DFT results

When MgGeP2 (I-42d) is calculated with LDA, the volume per atom is 21.5 Å3/atom.
When ScPt2Ga7 (I4/mmm, No. 139) is calculated with SevenNet-0 (machine-learned potential), the volume per atom is 17.9 Å3/atom.
When In7P2As4Sb (R3m) is calculated with PET-OMAD-S+D3(BJ) (machine-learned potential), the volume per atom is 27.4 Å3/atom.
When C14H14N4O6 (P-1, No. 2) (under an applied pressure of 4.5 GPa) is calculated with r²SCAN+D3(BJ), the volume per atom is 7.5 Å3/atom. Experimentally, C14H14N4O6 (P-1) at ambient pressure has a volume of 9.08 Å³/atom (100 K, diffraction).
We ran bond-order (force field) on ordered CdSe0.5Te0.5 (P3m1, No. 156) ((11-20) in-plane biaxial strain of +3%) and found that its volume per atom is 31.6 Å3/atom.
When ordered Mg0.25Cd0.25Hg0.5Se (R3m, No. 160) (R3m ordered phase, 40% dissimilar pairs) is calculated with HSE06, the volume per atom is 28.6 Å3/atom.
When In2Al2Ga2Te5Se (Cm) (+4.5% uniaxial strain along [010]) is calculated with HSE06+D3, the volume per atom is 32.5 Å3/atom.
We ran PBEsol on ordered GaTe0.5Se0.5 (Ima2, No. 46) and found that its volume per atom is 24.2 Å3/atom.
We ran PET-MAD-S 1.6 (machine-learned potential) on Mg3Zn3S4Se2 (P3m1, No. 156) (under uniaxial strain of -1% in the [1-100] direction) and found that its volume per atom is 22.1 Å3/atom.
We ran PET-OMAD-S (machine-learned potential) on Pb2Cd2SnS5 (I4mm, No. 107) ((110) in-plane biaxial strain of +1%) and found that its volume per atom is 23.5 Å3/atom.
When RbTaP2O8 (C2/m) (+1% uniaxial strain along [001]) is calculated with HSE06, the volume per atom is 16.5 Å3/atom.
We ran LDA on Heusler TiCu2Al and found that its volume per atom is 12.8 Å3/atom. As measured, it has a volume of 13.66 Å³/atom (diffraction).
When Na2AlH5 (P4/mmm, No. 123) is calculated with PBEsol, the volume per atom is 12.0 Å3/atom.
When ordered SrSn0.75Si0.25 (Pmm2, No. 25) (under uniaxial strain of +3% in the [001] direction) is calculated with LDA, the volume per atom is 31.5 Å3/atom.
When Co2AgCu (P4mm, No. 99) is calculated with EAM (force field), the volume per atom is 13.1 Å3/atom.
We ran PBEsol on Ga2AlP3 (Cm, No. 8) (Cm ordered phase, 44% dissimilar pairs) and found that its volume per atom is 20.2 Å3/atom.
We ran PBEsol on YTaGa (P4/nmm) and found that its volume per atom is 21.1 Å3/atom.
We ran r2SCAN on CsTlRuBr6 (P4_2/mmc, No. 131) and found that its volume per atom is 32.2 Å3/atom.
When ordered In0.3Ga0.1Al0.6As0.6Sb0.4 (C2, No. 5) (under uniaxial strain of +1% in the [100] direction) is calculated with HSE06, the volume per atom is 27.1 Å3/atom.
We ran MACE-MPA-0 (machine-learned potential) on Fe2Si (P-3m1, No. 164) ((0001) in-plane biaxial strain of -0.5%) and found that its volume per atom is 10.9 Å3/atom.
When Hf3Co4Ge4 (Immm) is calculated with HSE06, the volume per atom is 14.4 Å3/atom.
When K5AgO2Se (P4/mmm, No. 123) (under uniaxial strain of +1% in the [001] direction) is calculated with PBEsol, the volume per atom is 27.9 Å3/atom.
When Ca2IrZnO6 (C2/m) is calculated with r2SCAN, the volume per atom is 11.8 Å3/atom.
We ran HSE06 on In4AlP3SbAs (P1) and found that its volume per atom is 26.7 Å3/atom.
When TiB (Pnma, No. 62) (under uniaxial strain of +1.5% in the [100] direction) is calculated with r²SCAN+rVV10, the volume per atom is 10.6 Å3/atom. Measurements on unstrained TiB (Pnma) find a volume of 10.67 Å³/atom (diffraction).
We ran vdW-DF3-opt1 on CdSc2HfO6 (P-6m2, No. 187) and found that its volume per atom is 13.2 Å3/atom.
When AgCN (R3m, No. 160) ((11-20) in-plane biaxial strain of -1%) is calculated with LDA (remark: doubtful: it relaxed to a cell whose proportions differ from the given one's by over 8%), the volume per atom is 15.9 Å3/atom.
We ran PBEsol on SrTiH4 (R-3m) (at 8 GPa) and found that its volume per atom is 9.4 Å3/atom.
When CaLa2Ni4Ga2 (C2/m, No. 12) is calculated with MACE-MPA-0 (machine-learned potential), the volume per atom is 19.7 Å3/atom.
When rock-salt YSe (under an applied pressure of 3 GPa) is calculated with rSCAN, the volume per atom is 23.0 Å3/atom. Measurements on YSe (Fm-3m) at ambient pressure find a volume of 23.19 Å³/atom (diffraction).
We ran HSEsol on Cr6GaP (Pm-3, No. 200) and found that its volume per atom is 10.8 Å3/atom.
We ran PBEsol on BaPdP (P6_3/mmc, No. 194) and found that its volume per atom is 23.6 Å3/atom.